Computed values

We ran r²SCAN on HfNiB (space group Pnma) and found that its shear modulus μ is 123.4 GPa and its Young's modulus of elasticity is 311 GPa.

When CuMg(OH)4 (space group Pm, monoclinic) is calculated with r2SCAN+D3, the maximum on-site magnetic moment is 0.70 μ_B, the magnetisation μ_0M is 0.00 T and the energy advantage of parallel spin alignment over the best alternative arrangement is -3 meV per magnetic atom.

Experiment gives CoCl2 (rhombohedral, R-3m) an ordered moment of 3.1 μB (for Co, neutron diffraction). We ran GGA-PBE on CoCl2 (space group Pbcn, orthorhombic) and found that its maximum on-site magnetic moment is 2.41 μ_B, its magnetisation μ_0M is 0.00 T and its energy advantage of parallel spin alignment over the best alternative arrangement is -61 meV per magnetic atom.

When Ni2Ga2Sn (space group P-3m1, trigonal) is calculated with GGA-PBE, the magnetization M is 0.0 Bohr magnetons per atom.

When (AsCl4)(AsF6) (space group P4/n) is calculated with r2SCAN+D4, the volume is 19 Å³ per atom.

When V2CP MAX phase is calculated with GGA-PBE, the shear modulus μ is 152 GPa and the Young's modulus of elasticity is 372 GPa.

When KNiVF5 (space group C2/m, monoclinic) is calculated with r2SCAN+rVV10, the maximum on-site magnetic moment is 2.16 μ_B, the magnetisation μ_0M is 0.00 T and the energy advantage of parallel spin alignment over the best alternative arrangement is -31 meV per magnetic atom.

When RaBa2Sb2 (space group P-3m1, trigonal) (temperature: 300, doping: 20) is calculated with r²SCAN, the Fermi surface complexity factor at 300 K for an electron concentration of 10²⁰ cm⁻³ is 1.7, the n-type power factor anisotropy at 300 K (best-axis peak over worst-axis value at the same doping) is 1.1, the p-type Fermi surface complexity factor N_v*K* at 10²⁰ cm⁻³ and 300 K is 1.3 and the p-type PF_best/PF_worst at 300 K and the optimal doping for the best axis is 9.0.

In experiments on Cs2LiVO4 (orthorhombic Cmc21), the band gap is 3.7 eV (powder, UV-vis-NIR diffuse reflectance). We ran HSE on Cs2LiVO4 (space group F-43m, cubic) and found that its calculated electronic band gap is 5.5 eV.

When CuC4N3 (space group Ima2, orthorhombic) is calculated with r2SCAN+rVV10, the ΔH_f is 0.4 eV atom⁻¹.

When LiVI3 (space group R3c, rhombohedral) is calculated with r2SCAN+rVV10, the mass per unit volume is 4.97 g/cm³, the decomposition energy (negative if stable) is 60 meV atom⁻¹ and the energy of cohesion is 3.18 eV atom⁻¹.

When La2HfSeS4 (space group Pmc21, orthorhombic) is calculated with r2SCAN+rVV10, the ΔH_f is -2.2 eV atom⁻¹.

When CuSiNS (space group Pca21) is calculated with r²SCAN, the calculated electronic band gap is 2.1 eV.

When ZnSO4 (space group F-43m, cubic) is calculated with HSE, the calculated electronic band gap is 6.5 eV.

We ran r2SCAN+rVV10 on NaOH (space group R3m, rhombohedral) and found that its magnetization M is 0.0 Bohr magnetons per atom.

When NiCr2O6 (space group P42/mnm, tetragonal) is calculated with r²SCAN, the ΔH_f is -1.7 eV atom⁻¹.